First-principles data

At the PBEsol level, Nb<sub>5</sub>Ni in P4/mmm shows a bulk modulus of 190 GPa.
According to PET-OMAD-S (machine-learned potential), PbSiTi<sub>10</sub> in C2/m has a bulk modulus of 113 GPa.
According to r2SCAN, La2AsSe in Pmmn has a bulk modulus of 71 GPa.
At the SevenNet-l3i5 (machine-learned potential) level, Ba<sub>2</sub>O<sub>5</sub>RbTa in Immm shows a bulk modulus of 77 GPa.
At the r2SCAN level, BeCaSe<sub>2</sub> in Cm shows a bulk modulus of 48 GPa.
At the BEEF-vdW level, AgAl<sub>6</sub>In<sub>2</sub>Zn in Amm2 shows a bulk modulus of 56 GPa.
At the PET-OMat-S (machine-learned potential) level, ordered Cs<sub>0.5</sub>Na<sub>0.5</sub>MgAs in P4mm shows a bulk modulus of 20 GPa.
According to PBEsol, Al<sub>3</sub>Fe<sub>6</sub>SiV<sub>2</sub> in Cmmm has a bulk modulus of 233 GPa.
At the SevenNet-l3i5 (machine-learned potential) level, Ag<sub>2</sub>InSn in Amm2 shows a bulk modulus of 58 GPa.
At the MACE-MPA-0 (machine-learned potential) level, CdPb<sub>6</sub>STe<sub>6</sub> in R3m shows a bulk modulus of 40 GPa.
According to PET-MAD-S 1.6 (machine-learned potential), Ag<sub>2</sub>GeSSe<sub>2</sub> in Imm2 has a bulk modulus of 46 GPa.
According to PET-OMAD-S (machine-learned potential), ordered RuAl<sub>0.75</sub>In<sub>2.25</sub> in P1 has a bulk modulus of 99 GPa.
According to PET-OMat-S (machine-learned potential), LiNbO3-type MgTiO3 in R3c has a bulk modulus of 152 GPa. Experimentally, MgTiO3 (R-3) has a bulk modulus of 161 GPa (single crystal, high-pressure single-crystal X-ray diffraction).
At the PET-MAD-S 1.6 (machine-learned potential) level, CaMg<sub>3</sub>N<sub>4</sub>Rh<sub>4</sub> in I-42m shows a bulk modulus of 149 GPa.
According to MACE-MPA-0 (machine-learned potential), Al<sub>8</sub>CuRhW<sub>2</sub> in P312 has a bulk modulus of 142 GPa.
At the PBEsol level, Sr2MgAg in R3m shows a bulk modulus of 19 GPa.